Computed values

Crystal, Symmetry, Case, Method, Remark, Result, expt.
NdTeF, "Cmme, #67", -, PBEsol, -, longest Te bond length in the first coordination shell 3.554 Å, -
Nb4InC2Se, "P-6m2, #187", -, PBEsol, -, elastic constant C33 298.2 GPa; elastic constant C44 119.8 GPa; polycrystalline Poisson's ratio ν (Hill average) 0.259; v_L (polycrystal) 6.261 km s⁻¹; polycrystalline transverse sound velocity 3.570 km s⁻¹; Debye temperature from elastic wave velocities 480.2 K, -
PbGe8Si3, "P3m1, #156", at 4 gigapascals, PET-OMAD-S (machine-learned potential), -, lowest zone-centre optic mode frequency (negative when imaginary) 23.97 1/cm, -
MgLaAgIn, "F-43m, #216", -, LDA, -, lowest zone-centre optic mode frequency (negative when imaginary) 78.12 1/cm, -
rock-salt TaC, Fm-3m, -, r2SCAN, -, DOS within ~0.2 eV of E_F 0.300 states/eV per atom; mean Fermi speed 9.977 10⁵ m/s; ħω_p (directional average) 8.453 eV; direction-averaged ρλ 6.976 10⁻¹⁶ Ω m², plasma energy 7.9 eV (fit to optical phase data)
Hf2TiSiO8, "I-4m2, #119", at 6 gigapascals, r2SCAN, without LO-TO splitting, highest optical phonon frequency at Γ 1003 1/cm, -
Hg2Mg4S3Se3, "P3m1, #156", -, PBEsol, -, enthalpy of formation -0.92 eV per atom, -
NaLa2TaO6, "R3, #146", -, Hartree-Fock+SOC, -, calculated band gap 14.30 eV, -
BaMg5P4, "P-3m1, #164", +1.5% [1-100] uniaxial strain, PBEsol, -, ε(0) 20.1, -
PtNO2F6, "Cmmm, #65", at 3 gigapascals, HISS, -, largest single-site spin moment (m_max) 0.551 μB, -
Ti4SbN2S, P-6m2, -, PBEsol, -, elastic constant C33 287.4 GPa; elastic constant C44 119.0 GPa; polycrystalline Poisson's ratio ν (Hill average) 0.285; v_L (polycrystal) 6.992 km s⁻¹; polycrystalline transverse sound velocity 3.832 km s⁻¹; Debye temperature from elastic wave velocities 541.8 K, -
RuPtCuAl, "F-43m, #216", -, PBEsol, -, DOS within ~0.2 eV of E_F 0.931 states/eV per atom; mean Fermi speed 3.330 10⁵ m/s; shear modulus (VRH average) 93.87 GPa; VRH Young's modulus 247.2 GPa; elastic constant C11 297.2 GPa; elastic constant C12 188.7 GPa, -